DFT results

| Formula | Space group | System | Functional | Remark | Result | experiment |
|---|---|---|---|---|---|---|
| rhombohedral BiSb$_{3}$Se$_{2}$Te$_{4}$ | #160 | - | PET-OMat-S+D3(BJ) (machine-learned potential) | - | formation energy -0.18 eV per atom | - |
| tetragonal CoS | #129 | fixed FeS cell | DFT (LDA) | - | net magnetic moment μ 0.15 μ_B/atom | - |
| tetragonal CrMn$_{2}$ScN | #123 | - | rSCAN | - | calculated electronic band gap 0.00 eV | - |
| MgI2 | - | sheet | DFT-PBEsol | - | E$_{vac}$ − E$_{VBM}$ 6.32 eV | - |
| C15 NaAu$_{2}$ | - | -0.5% (001) biaxial strain | DFT-PBEsol | doubtful: it includes the strain energy of another functional's geometry | total energy per atom referenced to zero strain -1.790 meV/atom | - |
| orthorhombic PtHgPb | #74 | - | PET-OMat-S (machine-learned potential) | - | cell volume per atom 22.8 Å³ per atom | - |
| CoI2 | C2/m | - | optB88-vdW | doubtful: the cell's symmetry or starting geometry may have kept it from a lower structure | density of states within about 0.2 eV of the Fermi energy 1.121 states/eV per atom; degree of spin polarisation around E$_{F}$ -5.12 %; maximum spin magnetic moment on a single atom 1.385 Bohr magnetons | - |
| Al$_4$S$_2$SeTe | P3m1 | uniaxial strain ∥ [1$\bar{1}$00]: +0.75% | PBE+D3(BJ) | - | calculated minimum direct energy gap 0.993 eV | - |
| hexagonal LiCu$_{2}$ | #191 | - | PBE+D3(BJ) | - | lowest zone-center optical phonon frequency (negative if imaginary) 66.45 cm-1 | - |
| MgZnSi2O6 | Cm | on the lattice of MgZnGe2O6 | HSE06@PBE | - | calculated minimum direct energy gap 3.611 eV | - |
| hexagonal MoPtSe$_{4}$ | #187 | - | PET-MAD-S 1.6 (machine-learned potential) | doubtful: it includes the strain energy of another functional's geometry | formation energy -0.30 eV per atom | - |
| orthorhombic WB$_{4}$ | #71 | +1.5% (001) biaxial strain | MACE-MPA-0 (machine-learned potential) | - | cell volume per atom 8.8 Å³ per atom | unstrained WB4 (P63/mmc): volume 7.42 Å³/atom (diffraction) |
| tetragonal Ba$_{2}$GeMoO$_{6}$ | #123 | - | DFT-r2SCAN | - | calculated electronic band gap 0.00 eV | - |
| monoclinic WO$_{3}$ | #14 | -2.4% (100) biaxial strain | DFT-PBEsol | - | total energy per atom referenced to zero strain 5.516 meV/atom; mean in-plane stress σ$_{∥}$ (positive = tensile) -2.413 GPa | - |
| rhombohedral GaAlP$_{2}$ | #160 | - | MACE-MPA-0 (machine-learned potential) | without LO-TO splitting | ω$_{max}$(Γ) 417 cm-1 | - |
| rhombohedral Hf$_{2}$CN | #166 | +1% (0001) biaxial strain, out-of-plane dimension fixed | DFT-PBEsol | - | density of states within about 0.2 eV of the Fermi energy 0.233 states/eV per atom; total energy per atom referenced to zero strain 4.637 meV/atom; mean in-plane stress σ$_{∥}$ (positive = tensile) 6.285 GPa | - |
| trigonal Ti$_{2}$SSe$_{2}$Te | #156 | +1.5% (0001) biaxial strain | rev-vdW-DF2 | - | strain perpendicular to the (0001) plane -0.933 % | - |
| cubic LiInIr$_{4}$O$_{8}$ | #216 | - | DFT-PBE | - | formation energy -0.74 eV per atom | - |
| monoclinic ZnP$_{4}$ | #14 | - | SevenNet-l3i5 (machine-learned potential) | - | lowest zone-center optical phonon frequency (negative if imaginary) -81.89 cm-1 | - |
| orthorhombic W$_{3}$MoO$_{12}$ | #38 | -2.4% strain applied along the [010] axis | DFT-r2SCAN | - | tension-positive uniaxial stress -5.493 GPa | - |
| monoclinic GeSi$_{3}$C$_{6}$ | #8 | +2% (001) biaxial strain, out-of-plane dimension fixed | rSCAN | - | calculated electronic band gap 0.00 eV | - |
| hexagonal HfCu | #187 | - | SCAN | - | cell volume per atom 16.8 Å³ per atom | - |
| trigonal Sr$_{3}$ZrTi$_{2}$O$_{9}$ | #164 | - | DFT-PBE | - | electron band mass 0.60 m_0 | - |
| MgVAsO6 | Cm | - | optB88-vdW | - | harmonic average of the effective mass of holes over crystal directions 2.219 m_0 | - |